DFT results

rhombohedral InCoS2 (space group R-3m) (in the AuCoS2 lattice) was studied in DFT-PBEsol, where its electronic DOS in a window of about ±0.2 eV centered on the Fermi energy equals 0.335 states/eV per atom, its average v_F equals 4.513 10⁵ m/s, its single-crystal elastic constant C11 equals 190.4 GPa, its single-crystal elastic constant C12 equals 96.73 GPa, its single-crystal elastic constant C13 equals 95.09 GPa and its single-crystal elastic constant C33 equals 342.7 GPa.
tetragonal Re3Ge (space group I4/mmm) (in the Mn3Ge lattice) was studied in vdW-DF-cx, where its calculated band gap equals 0.00 eV.
trigonal CaSn2Te3 (space group P-3m1) ((0001) plane strained biaxially by -2%) was studied in GLLB-SC, where its orientationally averaged effective hole mass (harmonic average) equals 0.154 m_0.
Within r²SCAN+D3(BJ), SiCl2F3I (space group Cmce) is found to have a calculated band gap of 2.60 eV.
RbMg4Sb3 (space group P4/mmm) was studied in r²SCAN+D4, where its CBM effective mass equals 0.37 m_0.
Within r²SCAN+rVV10, orthorhombic CsInTe (space group Cmcm) is found to have an electronic DOS in a window of about ±0.2 eV centered on the Fermi energy of 0.083 states/eV per atom.
Within DFT (LDA), Cd3SeTe2 (space group C222) is found to have a volume per atom of 28.1 Å³/atom.
tetragonal TiNb2Mn3 (space group P4/mmm) (uniaxial strain ε = +3.6% along [001]) was studied in DFT-r2SCAN (remark: doubtful), where its strain energy per atom equals 17.75 meV/atom.
Within DFT-r2SCAN, tetragonal Mn3Ga (remark: not the ground state) is found to have a formation energy per atom of -0.04 eV atom⁻¹.
Within DD-r²SCANH, hexagonal KAs4N3O6 (space group P6/mmm) is found to have a calculated band gap of 5.47 eV.
tetragonal strontium orthosilicate (Sr2SiO4) (space group I4/mmm) was studied in DFT-PBEsol, where its volume per atom equals 11.9 Å³/atom.
Within WC, tetragonal MnPtP (space group P4/nmm) is found to have a formation energy per atom of -0.16 eV atom⁻¹.
Within rev-vdW-DF2, trigonal HfSnS2Te2 (space group P-3m1) ((0001) plane strained biaxially by -2%) (remark: doubtful) is found to have a strain energy per atom of 7.530 meV/atom.
Within GFN1-xTB (tight binding), cubic RePd12 (space group Im-3) is found to have an isotropic aggregate V_P of 3.995 km/s, an isotropic aggregate V_S of 1.811 km/s and an elastic Debye temperature θ_D of 239.5 K.
Within BLYP, cubic tantalum metal (Ta) (space group Fd-3m) is found to have an electronic DOS in a window of about ±0.2 eV centered on the Fermi energy of 1.228 states/eV per atom, a G_H of 53.15 GPa, an isotropic Young's modulus in the Voigt–Reuss–Hill (VRH) scheme of 145.8 GPa, a single-crystal elastic constant C11 of 256.9 GPa, a single-crystal elastic constant C12 of 154.8 GPa and a single-crystal elastic constant C44 of 54.59 GPa. As measured, Ta (Im-3m) has a Young's modulus of 186 GPa (bulk). As measured, Ta (bcc, Im-3m) has a shear modulus of 69.2 GPa (polycrystal, 298 K).
rhombohedral P2Te2S (space group R-3m) was studied in r²SCAN+rVV10, where its orientationally averaged effective hole mass (harmonic average) equals 0.241 m_0.
Within DFT-r2SCAN, MgCdGe (space group F-43m) is found to have a lattice parameter along the a axis of 6.414 Å, a crystal density of 5.270 g/cm3, an avg. NN distance r_NN of 2.777 Å, a shortest bond length from Cd to its first coordination sphere of 2.777 Å and a longest Cd–X distance (X = first-shell neighbor) of 2.777 Å.
rhombohedral NiZrO3 (space group R-3) was studied in rigid-ion Morse (force field), where its volume per atom equals 11.7 Å³/atom.
Within GLLB-SC, monoclinic K4TlInCl6 (space group C2/m) is found to have a calculated band gap of 5.68 eV.
Within DFT-PBEsol, hexagonal La2Pt8NiPd (space group P6_3/mmc) is found to have an isotropic aggregate V_P of 4.398 km/s, an isotropic aggregate V_S of 2.256 km/s and an elastic Debye temperature θ_D of 288.0 K.
Within BEEF-vdW, SrBa2YTe4 (space group P2/m) is found to have a formation energy per atom of -1.66 eV atom⁻¹.
Within r²SCAN+D3(BJ), rhombohedral CB4Cl6O (space group R3m) (under 0.5 GPa pressure) is found to have a lowest Γ-point phonon frequency excluding acoustic modes (imaginary reported as negative) of 36.84 cm⁻¹.
Within TPSS, B2 TiRu (space group Pm-3m) (-1% uniaxial strain along [111]) is found to have a volume per atom of 14.3 Å³/atom. When unstrained TiRu (Pm-3m) is measured, the volume is 14.47 Å³/atom (diffraction).
Within DFT-PBEsol, CsRb3Zn2Sn2 (space group Pm) is found to have a CBM effective mass of 0.70 m_0.